Computed values

Calculations on SrAg₃AuSb₂ [R3m, #160] with PBEsol yield a volume of 22.4 Å³/atom.
With MACE-MPA-0 (machine-learned potential), we obtain for Na2InCrO4 [C2/m] (+0.75% biaxial strain in the (001) plane) a volume of 12.1 Å³/atom.
Calculations on ZrGeSi₂O₈ [C2/m, #12] (under 6 GPa pressure) with r2SCAN yield a volume of 9.2 Å³/atom.
Calculations on AuCu₂I₃ [P3m1, #156] (-2.4% strain applied along the [112̄0] axis) with PET-OMat-S (machine-learned potential) yield a volume of 29.8 Å³/atom.
Calculations on AuAg [P6₃/mmc, #194] with PET-MAD-S 1.6 (machine-learned potential) yield a volume of 21.1 Å³/atom.
With PBEsol, we obtain for InAl3O6 [R3] (-1.2% biaxial strain in the (0001) plane) a volume of 9.3 Å³/atom.
Calculations on ThC₁₂ [Fm3̄m, #225] with r2SCAN yield a volume of 7.5 Å³/atom.
Calculations on AuGaSe2 [P3m1] (at 3 GPa) with PET-OMat-S (machine-learned potential) yield a volume of 25.1 Å³/atom.
Calculations on MgZn₇O₈ [R3m, #160] with PET-OMAD-S (machine-learned potential) yield a volume of 11.8 Å³/atom.
Calculations on BaBeS₄ [P2₁/c, #14] with PBE yield a volume of 22.2 Å³/atom.
Calculations on fluorite-type Al₂Cu (under 10 GPa pressure) with PET-OMat-S (machine-learned potential) yield a volume of 14.7 Å³/atom. In the lab, Al2Cu (I4/mcm) at ambient pressure shows a volume of 14.96 Å³/atom (diffraction).
Calculations on Nb₂Ti₂CN₃ [Cmmm, #65] (-1.5% strain applied along the [001] axis) with PBE yield a volume of 10.4 Å³/atom.